Computed values

## alpha-ferric oxide (R-3c, rhombohedral)
PBEsol, Reuss's bound at 300 K, on the crystal relaxed again in that results
bulk modulus B: 171 GPa
measured: bulk modulus = 225 GPa (corundum type (alpha), single crystal, single-crystal XRD compression)